formula, symmetry, system, theory, remark, result, observed
AlGaN2, "P3m1, no. 156", "+1% biaxial strain in (0001), no Poisson relaxation", HSE06@PBE, -, calculated smallest direct gap 4.055 eV, -
B3V3N8, "P-6, no. 174", -1.5% [1-100] uniaxial strain, r2SCAN, -, lattice constant a 7.335 Å; lattice constant c 2.866 Å; density 3.658 g/cm³; mean distance to the nearest neighbour 1.627 Å; shortest distance from V to its first shell of neighbours 1.749 Å; longest distance from V to its first shell of neighbours 1.845 Å, -
Sn2KAsBr2, "P-6m2, no. 187", -, PET-MAD-S 1.6 (machine-learned potential), -, shear modulus (Hill average) 15.34 GPa; Young's modulus (Hill average) 39.44 GPa; elastic constant C11 43.55 GPa; elastic constant C12 21.45 GPa; elastic constant C13 21.88 GPa; elastic constant C33 61.34 GPa, -
1T-hafnium disulfide, -, (0001) plane strained biaxially by -1%, PET-MAD-S 1.6+D3(BJ) (machine-learned potential), without LO-TO splitting, highest zone-center phonon frequency 329 cm-1, "unstrained HfS2 (1T, P-3m1): highest zone-centre phonon = 340.2 cm⁻¹ (300 K, Raman scattering)"